Crystal, Symmetry, System, Functional, V/N [A^3/atom], experimental value
Ac₂Sn₃, No. 2, -, r2SCAN meta-GGA, 33.4, -
BaBeSiO4, Cm, -, r2SCAN meta-GGA, 13.7, -
YGe₆₄, No. 215, -, revTPSS, 24.2, -
Ti₃N₂, No. 71, -, r2SCAN+rVV10, 11.3, -
Y₂MgCo₂, No. 71, -, r2SCAN meta-GGA, 20.2, -
Cu16Zn8Sn7WS32, Cm, -, r2SCANh, 19.8, -
Ga₃AlSbAs₃, No. 160, no spin, r2SCAN+rVV10, 24.0, -
LaFeTeO₆, No. 149, -, HSE06 hybrid DFT, 13.5, -
CuMg2IrO6, P1, -, r2SCAN meta-GGA, 10.3, -
SnGe₂O₆, No. 72, -, r2SCAN meta-GGA, 16.6, -
Ba2ZnS3, Pnma, -, r2SCAN meta-GGA, 26.9, volume 26.74 Å³/atom (diffraction)
antifluorite Rb2O, Fm-3m, -, HSE06 hybrid DFT, 25.9, volume 25.52 Å³/atom (diffraction)
Zr₃GaC₂, No. 194, -, DFT (PBEsol), 15.3, -
WRu2, Cmcm, -, r2SCAN meta-GGA, 14.3, -
double perovskite Ba₂CaTeO₆, -, -, HSEsol, 14.4, -
chalcopyrite-type ZnSiP₂, -, -, r2SCAN+rVV10, 18.8, -
olivine-type LiScGeO₄, -, -, HSE06 hybrid DFT, 11.3, -
SrMg₂Sb₂, No. 164, -, r2SCAN+rVV10, 30.0, volume 29.96 Å³/atom (diffraction)
La32N31Te, Pm-3m, -, r2SCAN meta-GGA, 19.1, -
Ta3O2, P4/mmm, -, r2SCAN meta-GGA, 14.4, -
HfPd12Pb3, P4/mmm, -, r2SCAN meta-GGA, 16.6, -
Na₂ZnSnSe₄, No. 82, -, HSE06 hybrid DFT, 28.8, -
Lu₂Ni₂Pb, No. 65, -, r2SCAN meta-GGA, 19.6, -
HfCoAl2, Cmcm, -, r2SCAN meta-GGA, 15.2, -
calciotantite (CaTa₄O₁₁), -, -, r2SCAN meta-GGA, 12.9, volume 12.81 Å³/atom (diffraction)
TlAgTe, No. 62, -, r2SCAN meta-GGA, 28.5, volume 27.63 Å³/atom (diffraction)
YBiTe3, R-3m, -, r2SCAN+rVV10, 35.0, -
AlSnO(BO₃), No. 62, -, HSE06 hybrid DFT, 11.4, -
Sr2Sn3O8, C2/m, -, r2SCAN meta-GGA, 14.9, -
BaThN₂, No. 166, -, r2SCAN+rVV10, 19.7, -
Pu2Ni2In, P4/mbm, -, r2SCAN meta-GGA, 19.8, -
NbHTe₂, No. 194, -, r2SCAN+rVV10, 21.0, -